Calculated properties

MoSi6W2 (C222, No. 21), +1.2% biaxial strain in the (100) plane
functional: PET-OMat-S (machine-learned potential)
remark: without LO-TO splitting
top optical phonon: 400 cm⁻¹

Be3CS (P3m1, No. 156)
functional: PET-MAD-S 1.6+D3(BJ) (machine-learned potential)
remark: doubtful: it relaxed to a cell whose proportions differ from the given one's by over 8%; without LO-TO splitting
top optical phonon: 791 cm⁻¹

HgS2Zn (P3m1, No. 156), at 1 GPa
functional: MACE-MPA-0 (machine-learned potential)
remark: without LO-TO splitting
top optical phonon: 309 cm⁻¹

t-O2Zr
functional: CHGNet 0.3.0 (machine-learned potential)
remark: without LO-TO splitting
top optical phonon: 580 cm⁻¹
measured: highest zone-centre phonon = 648 cm⁻¹ (tetragonal, powder, Raman spectroscopy)

SZn (P6422, No. 181)
functional: PET-MAD-S 1.6 (machine-learned potential)
remark: without LO-TO splitting
top optical phonon: 337 cm⁻¹
measured: SZn (F-43m): highest zone-centre phonon = 277 cm⁻¹ (Raman scattering at room temperature)

Al4GaInN6 (P3m1, No. 156)
functional: SevenNet-0 (machine-learned potential)
remark: without LO-TO splitting
top optical phonon: 777 cm⁻¹

MgO4Zn3 (Pmm2, No. 25), -1% biaxial strain in the (001) plane
functional: rigid-ion Morse (force field)
remark: without LO-TO splitting
top optical phonon: 639 cm⁻¹

MgSe2Zn (P-4m2, No. 115), -0.5% biaxial strain in the (100) plane
functional: PET-MAD-S 1.6 (machine-learned potential)
remark: without LO-TO splitting
top optical phonon: 310 cm⁻¹

hcp Pd
functional: GFN1-xTB (tight binding)
remark: without LO-TO splitting
top optical phonon: 181 cm⁻¹

1T-HfSe2, -1% biaxial strain in the (0001) plane
functional: DFT (LDA)
remark: without LO-TO splitting
top optical phonon: 225 cm⁻¹

TiO2-II (Pbcn), +1% uniaxial strain along [001], other dimensions held
functional: DFT-PBEsol
remark: without LO-TO splitting
top optical phonon: 797 cm⁻¹
measured: unstrained TiO2 (rutile, P42/mnm): highest zone-centre phonon = 826 cm⁻¹ (Raman-active B2g mode)

C1b AuMnSn
functional: DFT-PBE
remark: without LO-TO splitting
top optical phonon: 151 cm⁻¹

Cd3Hg3Se8Zn2 (Cmm2, No. 35)
functional: DFT-PBEsol
remark: without LO-TO splitting
top optical phonon: 211 cm⁻¹

Nb2O6SnSr (P4/mmm, No. 123)
functional: MACE-MPA-0 (machine-learned potential)
remark: without LO-TO splitting
top optical phonon: 546 cm⁻¹

B2CoNi (P4/mmm, No. 123)
functional: PET-OMat-S (machine-learned potential)
remark: without LO-TO splitting
top optical phonon: 404 cm⁻¹

2H-AgCoO2 (P63/mmc, No. 194), +0.75% biaxial strain in the (0001) plane
functional: DFT-PBEsol
remark: without LO-TO splitting
top optical phonon: 644 cm⁻¹

zinc-blende AlAs (F-43m), -0.5% biaxial strain in the (001) plane
functional: CHGNet 0.3.0 (machine-learned potential)
remark: without LO-TO splitting
top optical phonon: 206 cm⁻¹
measured: unstrained AlAs (zinc blende, F-43m): highest zone-centre phonon = 363 cm⁻¹ (Raman)

Ge2O3Zn (C2/m, No. 12)
functional: SevenNet-l3i5 (machine-learned potential)
remark: doubtful: it relaxed to a cell whose proportions differ from the given one's by over 8%; without LO-TO splitting
top optical phonon: 536 cm⁻¹

Pb2SSe (P4/mmm), +3% uniaxial strain along [001]
functional: TPSS
remark: without LO-TO splitting
top optical phonon: 87 cm⁻¹

Ti3Hf2W3Si8 (Pmm2)
functional: PET-OMat-S (machine-learned potential)
remark: without LO-TO splitting
top optical phonon: 411 cm⁻¹

L10 PdPt (P4/mmm, No. 123)
functional: DFT-PBE
remark: without LO-TO splitting
top optical phonon: 200 cm⁻¹

2H-CuScO2 (P63/mmc)
functional: PET-OMat-S (machine-learned potential)
remark: without LO-TO splitting
top optical phonon: 719 cm⁻¹

InAlSb2 (P-4m2), +0.5% uniaxial strain along [100]
functional: DFT-PBEsol
remark: without LO-TO splitting
top optical phonon: 307 cm⁻¹

diopside (CaMgO6Si2) (C2/c, No. 15)
functional: DFT-PBEsol
remark: without LO-TO splitting
top optical phonon: 1044 cm⁻¹
measured: highest zone-centre phonon = 1074 cm⁻¹ (powder, FTIR absorption peak)